First-principles data

| crystal | space group | system | observed | method | remark | result |
|---|---|---|---|---|---|---|
| NbSiC2(11-20) surface | R3m | d_slab = 4.8 Å | - | DFT-PBE | doubtful: it includes the strain energy of another functional's geometry | surface formation energy 1.76 J m⁻² |
| Ni2InBi(100) surface | Pmn21 | d_slab = 6.1 Å | - | SevenNet-l3i5 (machine-learned potential) | - | surface formation energy 0.88 J m⁻² |
| SiSSe | P1 | P_Se (site 1 of 4), 12.5% P doping | - | DFT-PBEsol | - | total spin moment per cell 1 μB; maximum local spin moment 0.297 μB |
| CuGaAsCl(010) surface | Cc | d_slab = 11.8 Å | - | DFT-PBE | - | electron affinity 3.91 eV |
| In3GaSe3S | Cm | sheet, 2 monolayers | - | DFT (LDA) | - | hole effective mass (harmonic mean over directions) 2.284 m0 |
| Si2CGe | R3m | - | - | DFT-PBEsol | - | near-Fermi-level density of states (DOS, window half-width ≈ 0.2 eV) 0.214 states/eV per atom |
| Sc3AlN4 | R-3m | neutral N vacancy (next to 6 Sc), 32-atom cell, from the pure elements | - | MACE-MPA-0 (machine-learned potential) | - | formation energy 3.72 eV |
| copper monotelluride | - | P_Te in a sheet, 25% P doping | - | DFT-PBE | doubtful | near-Fermi-level density of states (DOS, window half-width ≈ 0.4 eV) 0.380 states/eV per atom |
| MnP | Pnma | (100) surface, 10.3 Å film | - | DFT (LDA) | - | work function Φ 4.88 eV |
| 2H-copper gallium oxide(11-20) surface | - | d_slab = 7.4 Å | - | DFT-PBEsol | - | surface formation energy 1.09 J m⁻² |
| AsSbSTe2 | - | neutral Va_Sb in a sheet, 35-atom simulation cell, biaxially strained in-plane by +1.6%, relative to the pure elements | - | PET-OMat-S (machine-learned potential) | - | formation energy 0.98 eV |
| SnGeSe2(110) surface | Cmc21 | d_slab = 4.2 Å | - | HSE06@PBE | - | ionization potential 5.75 eV |
| lead bromide | P3m1 | neutral Va_Br (site 2 of 6), 36 atoms per supercell | undoped PbBr2 (Pnma): band gap = 4.1 eV (8 K, two-photon excitation spectroscopy) | rVV10 | doubtful: the moment doesn't fit the electron count, so bands are partly filled on this k-mesh | calculated width of the largest electronic gap close to E_F 1.696 eV; calculated energy separation between the highest filled and lowest empty states 0.000 eV |
| Cd5S3SeTe | R3m | - | - | DFT-r2SCAN | - | calculated minimum direct energy gap 0.284 eV |
| CuAu-ordered Ga2AsP | - | - | - | PBEsol+D3 | - | mean atomic volume 21.4 Å3/atom |
| ZrSnHf2Si4O16 | Immm | - | - | DFT-PBE | - | mean bond length at the Zr site for 6-fold coordination 2.077 Å |
| rocksalt tantalum carbide(110) surface | - | d_slab = 9.4 Å | TaC (phase not stated): mean surface energy = 1.29 J/m² (1373 K) | DFT-PBEsol | - | surface formation energy 3.58 J m⁻² |
| Sn2Si3Ge5 | Cm | neutral Va_Si (next to 4 Ge), 30 atoms per supercell | - | PBE+D3(BJ) | - | near-Fermi-level density of states (DOS, window half-width ≈ 0.4 eV) 0.236 states/eV per atom |
| PtNiSi2 | Pmn21 | - | - | DFT-r2SCAN | doubtful: it includes the strain energy of another functional's geometry | enthalpy of formation -0.56 eV per atom |
| strontium fluoride | - | (111) film, roughly 10 Å in thickness, outermost F sites occupied by H | - | DFT-r2SCAN | - | electron affinity 0.92 eV |
| Sn3SiGe4 | P-43m | - | - | DFT-r2SCAN | - | incompressibility 60 GPa |
| MgSnAs2 | R3m | - | - | RPBE | - | VRH shear modulus G 17.44 GPa; aggregate Young's modulus Y (VRH) 45.50 GPa; elastic constant C11 71.59 GPa; elastic constant C12 35.02 GPa; elastic constant C13 19.61 GPa; elastic constant C33 61.73 GPa |
| Zr2TaC3 | Immm | - | - | PET-OMAD-S (machine-learned potential) | - | mean atomic volume 12.0 Å3/atom |
| orthorhombic vanadium pentoxide(010) surface | Pmmn | d_slab = 5.8 Å | - | DFT-PBE | doubtful: it includes the strain energy of another functional's geometry | surface formation energy 0.44 J m⁻² |